Within r²SCAN+rVV10, ordered Mg₀.₅Zn₀.₅O (Pmn2₁) is found to have a volume of 12 Å3/atom. NaLi₂Sc₃N₃Cl₃ (Cm) ((010) biaxial strain, ε∥ = +2.4%, ε⊥ = 0) was studied in AM05, where its computed minimum vertical band gap equals 3.476 eV. BST 50/50 (Pmm2) (+1.6% uniaxial strain parallel to [001]) was studied in SCAN, where its volume equals 13 Å3/atom. Within LDA, ordered Ga₀.₆In₀.₄P (R3m) is found to have a harmonic average of the effective mass of holes over crystal directions of 0.169 m₀. Within GW (G0W0@PBE), CdI2-type hafnium disulphide ((0001) biaxial strain, ε∥ = +1%, ε⊥ = 0) is found to have a computed minimum vertical band gap of 2.899 eV. wurtzite indium(III) phosphide (+2.4% uniaxial strain parallel to [0001]) was studied in Vashishta (force field), where its volume equals 26 Å3/atom. As measured, unstrained InP (F-43m) has a volume of 25.03 Å³/atom (diffraction). Within r2SCAN, Hg₂Zn₄Se₃Te₃ (P3m1) ([112̄0]–[0001] shear strain: +6.75%) (remark: doubtful: the gap is so narrow that the bands may be crossed or inverted) is found to have a computed minimum vertical band gap of 0.059 eV. dicobalt silicide (P6₃/mmc) (under 6 GPa) was studied in r²SCAN+rVV10, where its electronic DOS in a window of about ±0.2 eV centered on the Fermi energy equals 0.724 states/eV per atom. Within PBEsol, C15 NbCr2 (Fd-3m) (+2% biaxial strain in the (111) plane) is found to have a volume of 14 Å3/atom. Experiment gives unstrained NbCr2 (Fd-3m) a volume of 14.13 Å³/atom (diffraction). Within PBE, SrMg₂As₂ (P3̄m1) is found to have a volume of 26 Å3/atom. Within PBEsol, indium gallium zinc oxide (R3m) (-3.6% uniaxial strain parallel to [0001]) (remark: doubtful: the differences between the cells may be largely numerical noise or rounding) is found to have an electron effective mass of 0.19 m₀. Experiment gives unstrained InGaZnO4 (amorphous) an electron mass of 0.34 m_e. ordered Sc₀.₅In₀.₅N (P4/nmm) was studied in PBE, where its harmonic average of the effective mass of holes over crystal directions equals 0.512 m₀, its VRH shear modulus G equals 112.3 GPa, its Young's modulus (Voigt–Reuss–Hill average) equals 278.1 GPa, its elastic constant C11 equals 346.8 GPa and its elastic constant C12 equals 64.61 GPa.